Computed values

Compound  Symmetry  Case  experiment  Method  Result
In₄GaP₄As  R3m  in the unit cell of In₄GaP₄Sb  -  HSE06  calculated lowest direct band-gap energy E_dir 0.675 eV
CdMg₇S₆Se₂  P3m1  biaxial ε_∥ = +3%, (0001) plane  -  HSEsol  calculated lowest direct band-gap energy E_dir 3.237 eV
C₇H₄Cl₂O  P2₁  biaxial ε_∥ = -1.5%, (001) plane  -  HSE06+D3  calculated lowest direct band-gap energy E_dir 3.811 eV; total energy per atom referenced to zero strain 0.397 meV atom⁻¹; average in-plane stress (σ_xx + σ_yy)/2 (tensile > 0) -0.184 GPa
Sn₄SeS₃  Pm  biaxial ε_∥ = -3.6%, (010) plane  SnS0.75Se0.25 (alloy, orthorhombic, Pnma): smallest direct gap 1.2 eV (film, UV-Vis transmission)  r²SCAN  calculated lowest direct band-gap energy E_dir 0.842 eV
HfSi2O6  C222  on the lattice of GeSi2O6  -  PBE0@PBE  calculated lowest direct band-gap energy E_dir 7.367 eV
MgHgZnTe₃  Imm2  +1.8% shear, axes [010] and [001]  -  PBEsol  calculated lowest direct band-gap energy E_dir 0.654 eV
C8H7AsO2  P21  -  -  HSE06+D3(BJ)  calculated lowest direct band-gap energy E_dir 3.617 eV
Al2B4N3As3  Amm2  on the lattice of Ga2B4N3As3  -  LDA  calculated lowest direct band-gap energy E_dir 0.955 eV
C4H6I2N2Zn  Cmcm  at 4 GPa  -  LDA  calculated lowest direct band-gap energy E_dir 3.280 eV
C₄H₃N₃  Pc  pressure: 6 GPa  -  HSE06+D3(BJ)  calculated lowest direct band-gap energy E_dir 5.435 eV
pyrochlore-type In₂Si₂O₇  -  biaxial ε_∥ = +1%, (001) plane  -  HSE06  calculated lowest direct band-gap energy E_dir 4.132 eV; total energy per atom referenced to zero strain 2.956 meV atom⁻¹; average in-plane stress (σ_xx + σ_yy)/2 (tensile > 0) 5.169 GPa
C2N2Se  Cmce  -  -  HSE06+D3(BJ)  calculated lowest direct band-gap energy E_dir 4.902 eV